Calculated properties

The neutral Zn vacancy (V(Zn)) (site 5 of 6) in MgZn₃S₄ [P3m1] (48 atoms/cell) was studied in hybrid DFT (HSE06) (remark: doubtful: the moment doesn't fit the electron count, so bands are partly filled on this k-mesh), where its calculated widest gap near the Fermi level equals 2.816 eV, its calculated gap between filled and empty levels equals 0.000 eV, its net spin moment of the cell equals 1 μB and its largest spin moment on one atom equals 0.390 μB. When Zn0.75Mg0.25S (alloy, P63mc) is measured, the band gap is 3.95 eV (film, 300 K, optical transmission).
Within hybrid DFT (HSE06), the (010) face of iron(II) tantalate (FeTa₂O₆) [C2/m] (3.8 Å slab) is found to have a largest spin moment on one atom of 3.484 μB.
The neutral Rh vacancy (V(Rh)) (site 4 of 4) in Sc₂TaRh₉ [P4/mmm] (48 atoms/cell) was studied in BEEF-vdW, where its density of states within about 0.4 eV of the Fermi level equals 0.937 states/eV per atom.
ScInGa₂N₄ [C2/m] was studied in hybrid DFT (HSE06), where its calculated widest gap near the Fermi level equals 2.699 eV and its calculated gap between filled and empty levels equals 2.699 eV.
Within PET-OMat-S (machine-learned potential), Y₆FeSn₂ [P-62m] is found to have a shear modulus (Hill average) of 24.52 GPa, a Young's modulus (Hill average) of 63.42 GPa, an elastic constant C11 of 82.93 GPa, an elastic constant C12 of 28.39 GPa, an elastic constant C13 of 43.33 GPa and an elastic constant C33 of 64.57 GPa.
Within MS1, K₂SCl₄Br₂ [I4/m] is found to have a mean electron effective mass of 0.64 electron masses.
Within v2-sregTM, a Pd-for-Pt substitution (Pd(Pt)) (site 2 of 3) in MoPt₅Cu₄ [P4/mmm] (20% Pd-doped) is found to have a density of states within about 0.4 eV of the Fermi level of 0.855 states/eV per atom.
The (010) face of MoRuNi [P2₁/m] (10.6 Å slab) was studied in BEEF-vdW, where its density of states within about 0.2 eV of the Fermi level equals 1.082 states/eV per atom.
The (100) face of Ni₃CuAl₂ [Cmmm] (6.9 Å slab) was studied in hybrid DFT (HSE06), where its calculated band gap equals 0.00 eV.
Within hybrid DFT (HSE06), a Ca-for-Mg substitution (Ca(Mg)) (site 1 of 3) in magnesium telluride (MgTe) [R3m] (1/21 substitution) is found to have a lattice constant a of 4.597 Å, a lattice constant c of 33.66 Å, a mean distance from the doped site to its 4 nearest neighbours of 3.023 Å and a change in volume per atom of 1.355 %.
Within hybrid DFT (HSE06), the (100) face of Y₃PSb₂ [I4/mmm] (10.5 Å slab) is found to have a calculated band gap of 0.00 eV.
The (11-20) face of BaAuO₂ [R-3m] (10.4 Å slab) was studied in DFT (r2SCAN), where its density of states within about 0.2 eV of the Fermi level equals 1.615 states/eV per atom.
The (0001) face of MgFe₆Ge₄ [R-3m] (6.5 Å slab) was studied in DFT (r2SCAN), where its largest spin moment on one atom equals 2.846 μB.
Within hybrid DFT (HSE06), the (100) face of lanthanum oxybromide (LaOBr) [P4/nmm] (12.3 Å slab) is found to have a calculated band gap of 5.00 eV. In the lab, bulk LaOBr (P4/nmm) shows a band gap of 5.35 eV (powder, diffuse reflectance).
A Si-for-Mo substitution (Si(Mo)) in cubic perovskite BaMoO₃ [Pm-3m] (1/8 substitution) was studied in DFT (PBEsol) (remark: doubtful), where its substitution energy equals -0.61 eV.
Hf3Rh2Co [P4/mmm] was studied in MS-B86bl (remark: doubtful: a missing or small moment may come from starting with too little spin, or none), where its density of states within about 0.4 eV of the Fermi level equals 0.931 states/eV per atom.
Within rev-vdW-DF2, Na4In3RhSe8 [R-3m] is found to have a mean electron effective mass of 0.37 electron masses.
The (11-20) face of Ni₂CuAl₅ [R3m] (5.6 Å slab) was studied in hybrid DFT (HSE06) (remark: doubtful), where its density of states within about 0.2 eV of the Fermi level equals 0.333 states/eV per atom.
A Ga-for-Al substitution (Ga(Al)) in CuAlSSe [I2₁2₁2₁] (1/8 substitution) was studied in r2SCAN+rVV10, where its substitution energy equals 0.88 eV.
Within DFT (r2SCAN), an Au-for-Cd substitution (Au(Cd)) in Cs₄CdZnPb₂ [C2/m] (1/4 substitution) is found to have a lattice constant a of 8.523 Å, a lattice constant b of 12.06 Å, a lattice constant c of 7.219 Å, a mean distance from the doped site to its 2 nearest neighbours of 2.760 Å and a change in volume per atom of -0.760 %.
Within r2SCAN+rVV10, hafnium dodecaboride (HfB₁₂) [Fm-3m] is found to have a density of states within about 0.4 eV of the Fermi level of 0.097 states/eV per atom.
Within r2SCAN+D3(BJ), a neutral Ag-on-Au antisite defect (Ag(Au)) in AuAgIn [I4mm] (27 atoms/cell) is found to have a density of states within about 0.4 eV of the Fermi level of 0.305 states/eV per atom.
Within DFT (r2SCAN), the (001) surface of KCuS [Pnma] (9.3 Å film) is found to have a calculated band gap of 1.43 eV.
Lu substituting for Sc in ScIrRh6 [Fm-3m] (1 in 4) was studied in DFT (r2SCAN), where its substitution energy equals 0.48 eV.